{"formula": "trigonal Hf₃Ac₂O₉", "sg": "P-3c1", "xc": "r2SCAN", "energy of formation [eV per atom]": -3.76}
{"formula": "orthorhombic HfO₅Cl₂", "sg": "C222", "xc": "r2SCAN", "volume [Å³ per atom]": 17.6}
{"formula": "rhombohedral CaAgBr₃", "sg": "R-3c", "case": "temperature: 300", "xc": "PET-OMAD, anharmonic (SCPH), static frequency at 300 K (on a structure that the potential relaxed and DFT didn't)", "static frequency of the lowest optical mode at Γ at 300 K by SCPH in a learned potential [cm⁻¹]": -12}
{"formula": "rhombohedral SnCd₃Cu₂Pd₂", "sg": "R-3m", "xc": "r2SCAN+rVV10, from the optical spectrum", "plasma energy of the free electrons [eV]": 7.80}
{"formula": "hexagonal Ga₂NiCa₃Ge₃", "sg": "P-62m", "xc": "PBE", "density [g/cm³]": 4.76, "energy above competing phases [meV/atom]": 144, "cohesive energy [eV/atom]": 3.42, "states at Fermi level [per eV per atom]": 0.45}
{"formula": "Li3Tl7", "sg": "P63mc", "xc": "a learned potential, at 300 K with vibrations, on a structure that the potential relaxed and DFT didn't", "volume at 300 K with vibrations by a learned potential [Å³ per atom]": 24.25}
{"formula": "cubic BiAuNa", "sg": "F-43m", "xc": "PBEsol", "product of λ and the phonons' mean square energy [meV²]": 33, "logarithmic mean energy of the phonons that couple [meV]": 7.8}
{"formula": "cubic ThB₆", "sg": "Pm-3m", "xc": "r2SCAN", "energy of formation [eV per atom]": -0.53, "measured": "formation enthalpy -228 kJ/mol, or -0.3376 eV/atom (cubic, 298 K)"}
{"formula": "rhombohedral BaH₂S₂", "sg": "R-3m", "xc": "r2SCAN", "net moment [μB per atom]": 0.00}
{"formula": "monoclinic CuTe₂Br", "sg": "P2₁/c", "xc": "derived from a calculation of effective masses (r2SCAN on HSE06+D3's structure, without spin-orbit coupling)", "mean hole mass within the layers in r2SCAN [mₑ]": 1.47}
{"formula": "tetragonal BaH₂", "sg": "P4/nmm", "xc": "r2SCAN+rVV10", "volume [Å³ per atom]": 18.4, "measured": "BaH2 (Pnma): volume 18.54 Å³/atom (diffraction)"}
{"formula": "hexagonal Er₃LiSiS₇", "sg": "P6₃", "xc": "r2SCAN+rVV10", "density [g/cm³]": 5.48, "energy above competing phases [meV/atom]": -18}
{"formula": "tetragonal CuZrSiP", "sg": "P4/nmm", "case": "wavelength: 633, thickness: 10", "xc": "r2SCAN, from the optical spectrum", "plasma energy of the free electrons [eV]": 3.26}
{"formula": "tetragonal Nb₂O₅", "sg": "I4₁/amd", "case": "gap: G0W0, wavelength: 589, thickness: 500", "xc": "r2SCAN with independent particles and G0W0's gap, at long wavelengths", "long-wave refractive index by independent particles": 2.25, "long-wave birefringence by independent particles": 0.170, "measured": "Nb2O5 (B, C2/c): refractive index 2.64 (at 632.8 nm)"}
{"formula": "K2PtCl4", "sg": "P4/mmm", "xc": "r2SCAN", "electronic permittivity": 2.66, "lowest optical vibration at Γ [cm⁻¹]": 81, "highest vibration at Γ, with the longitudinal shift [cm⁻¹]": 328}
{"formula": "orthorhombic AuLi₄N", "sg": "Pmma", "xc": "r2SCAN", "energy of formation [eV per atom]": -0.40}
{"formula": "rhombohedral Ir₂La₂I", "sg": "R-3m", "xc": "PBEsol with the coupling to phonons", "Sommerfeld coefficient γ [mJ/(mol K²)]": 9.05}
{"formula": "hexagonal Zr₂CBi", "sg": "P6₃/mmc", "xc": "r2SCAN", "resistivity at 300 K [μΩ cm]": 21.0}
{"formula": "triclinic Hg₂Si₂O₅", "sg": "P1", "xc": "HSE06", "volume [Å³ per atom]": 18.9}
{"formula": "KSbP2S6", "sg": "P21", "xc": "r2SCAN+rVV10", "volume [Å³ per atom]": 24.0, "measured": "volume 24.63 Å³/atom (293 K, diffraction)"}
{"formula": "monoclinic VCa₂N₃", "sg": "C2/c", "xc": "r2SCAN+rVV10", "energy of formation [eV per atom]": -1.47}
{"formula": "trigonal Ti₅B₄N₃", "sg": "P-3m1", "xc": "PBE", "volume [Å³ per atom]": 9.1}
{"formula": "LiMgN", "sg": "Pnma", "xc": "r2SCAN, averaged at 300 K", "mean hole mass [mₑ]": 1.54}
{"formula": "ZnBeBr4", "sg": "I222", "xc": "r2SCAN+rVV10", "energy of formation [eV per atom]": -1.05}